Q: What does vdW-DF-cx give for Pd₃Hf (Pm-3m, no. 221)?
A: The lowest zone-center optical phonon frequency (negative if imaginary) is 120.3 cm^-1.

Task: estimate the DFT-PBEsol result for NaLiCuPS4 (I-4) (-0.8% biaxial strain in the (001) plane).
Answer: static k value 8.8

Q: What does DFT-r2SCAN give for Al₂NP (P-4m2, no. 115) (uniaxial strain ε = -1.6% along [100])?
A: The V/N is 14.7 Å3/atom.

Task: estimate the optB86b-vdW result for Ti2CuHg (P4/mmm) (remark: doubtful: it includes the strain energy of another functional's geometry).
Answer: E_mix (ref. TiHg and TiCu, both P4/mmm) 19.76 meV/atom

Task: estimate the vdW-DF3-opt2 result for L12 AgPt₃.
Answer: lowest zone-center optical phonon frequency (negative if imaginary) 120.6 cm^-1

Task: estimate the DFT-PBEsol result for Cs3RbHFBr2 (Pm).
Answer: orientationally averaged electronic relative permittivity ε_r,∞ 2.762 and n_avg (long-wavelength limit, mean over directions) 1.662

Q: What does DFT (LDA) give for GaAgSc (Imm2, no. 44)?
A: The enthalpy of formation is -0.54 eV per atom.

Q: What does DFT-PBEsol give for K2InBiBr6 (R3)?
A: The elastic stiffness c33 is 16.92 GPa, the elastic stiffness c44 is 7.59 GPa, the Poisson's ratio from the Hill-averaged bulk and shear moduli is 0.366, the aggregate compressional wave velocity V_P is 2.393 km/s, the v_t (polycrystal) is 1.100 km/s and the Debye temperature Θ_D from the average sound velocity is 110.1 K.

Q: What does DFT-r2SCAN give for PbNiHf (F-43m, no. 216)?
A: The enthalpy of formation is -0.41 eV per atom.

Task: estimate the HSE06+BSE result for Sr2Hf3O8 (C2/m).
Answer: E_b^exc of the direct-exciton ground state 0.939 eV, lowest dipole-allowed exciton energy 5.264 eV and BSE refractive index at 589 nm 1.991

Task: estimate the DFT (LDA) result for NiPtMoTi (Pmmm, no. 47) (lattice parameters set to VMoPtNi values).
Answer: density of states within about 0.2 eV of the Fermi energy 0.723 states/eV per atom, Fermi velocity averaged over the Fermi surface 4.196 10⁵ m/s and largest local magnetic moment (spin contribution) 0.000 μB

Q: What does DFT (LDA) give for GaHg₂Ag (R3m, no. 160)?
A: The density of states within about 0.2 eV of the Fermi energy is 0.287 states/eV per atom and the Fermi velocity averaged over the Fermi surface is 9.370 10⁵ m/s.

Task: estimate the SevenNet-0 (machine-learned potential) result for GaLa₂Si₃ (C2, no. 5).
Answer: V/N 22.1 Å3/atom

Q: What does PET-OMat-S (machine-learned potential) give for ZrVAg (P4/nmm)?
A: The elastic stiffness c44 is 26.99 GPa, the Poisson's ratio from the Hill-averaged bulk and shear moduli is 0.380, the aggregate compressional wave velocity V_P is 4.197 km/s, the v_t (polycrystal) is 1.848 km/s and the Debye temperature Θ_D from the average sound velocity is 236.6 K.

Task: estimate the DFT-r2SCAN result for YLa₂Mg (P4mm, no. 99) (+1.6% (001) biaxial strain, out-of-plane dimension fixed) (remark: without LO-TO splitting).
Answer: highest optical phonon frequency at Γ 203 cm^-1

Q: What does DFT-HSE06 give for YSbO₃ (R3m, no. 160)?
A: The enthalpy of formation is -2.53 eV per atom.

Q: What does DFT-PBEsol give for Zr₃Ta₂ (Fmmm, no. 69) (remark: without LO-TO splitting)?
A: The highest optical phonon frequency at Γ is 143 cm^-1.

Task: estimate the TPSS result for Ca2Pt2Sn (Immm).
Answer: density of states within about 0.2 eV of the Fermi energy 0.508 states/eV per atom

Q: What does rev-vdW-DF2 give for Ag₅CuPt₂La₄ (Fmm2, no. 42)?
A: The density of states within about 0.4 eV of the Fermi energy is 0.683 states/eV per atom.

Task: estimate the DFT-PBEsol result for PdV₂ (P4/nmm, no. 129) (6 GPa).
Answer: V/N 13.1 Å3/atom

Q: What does DFT-r2SCAN give for ZnCdTe₂ (P3m1, no. 156)?
A: The theoretical density is 5.644 g/cm³, the average nearest-neighbor distance is 2.701 angstrom, the a-axis length is 4.461 angstrom, the c lattice constant is 7.393 angstrom and the Cd-site bond length averaged over the 4 nearest neighbours is 2.806 angstrom.

Task: estimate the DFT-PBEsol result for PbCa₄O₅ (I4, no. 79) (lattice parameters set to Sr₄PbO₅ values).
Answer: lowest zone-center optical phonon frequency (negative if imaginary) 34.23 cm^-1

Task: estimate the HSE06+D3 result for zirconium diselenide (R-3m, no. 166) (+1.5% equibiaxial strain in (0001)).
Answer: theoretical minimum direct energy gap 1.899 eV, strain energy 4.572 meV/atom and ⟨σ_∥⟩ (tension positive) 1.832 GPa
Experiment gives unstrained ZrSe2 (P-3m1) a smallest direct gap of 1.61 eV.

Task: estimate the SevenNet-l3i5 (machine-learned potential) result for CuMgF₄ (P2₁/c, no. 14).
Answer: enthalpy of formation -2.55 eV per atom

Q: What does vdW-DF2 give for Al₂GaNP₂ (Imm2, no. 44) (1.5 GPa)?
A: The theoretical minimum direct energy gap is 0.719 eV.

Q: What does DFT (LDA) give for K2SrSnTe4 (I-42m) (-1.5% uniaxial strain along [100])?
A: The strain energy is 0.861 meV/atom and the uniaxial stress (tension positive) is -0.539 GPa.

Task: estimate the MACE-MPA-0 (machine-learned potential) result for Sr₂Si₃GeO₁₀ (P-1, no. 2).
Answer: G_H 55.18 GPa, Hill-averaged Young's modulus 146.5 GPa, Poisson's ratio from the Hill-averaged bulk and shear moduli 0.327, aggregate compressional wave velocity V_P 6.931 km/s, v_t (polycrystal) 3.511 km/s and Debye temperature Θ_D from the average sound velocity 520.5 K

Q: What does PET-OMAD-S (machine-learned potential) give for AlSiP (R3m, no. 160)?
A: The bulk elastic modulus is 84 GPa.

Task: estimate the DFT-PBEsol result for Na2InScSeS3 (Pm).
Answer: bulk elastic modulus 50 GPa

Task: estimate the TASK result for ScAs₃S₆ (R3m, no. 160).
Answer: theoretical minimum direct energy gap 1.440 eV

Q: What does DFT-r2SCAN give for Sc₆SiGeC₂ (Fm-3m, no. 225) (+0.8% equibiaxial strain in (001))?
A: The density of states within about 0.2 eV of the Fermi energy is 0.460 states/eV per atom, the strain energy is 2.001 meV/atom and the ⟨σ_∥⟩ (tension positive) is 2.236 GPa.

Q: What does rVV10 give for Sb₈Te₁₁S (Pm, no. 6)?
A: The enthalpy of formation is -0.09 eV per atom.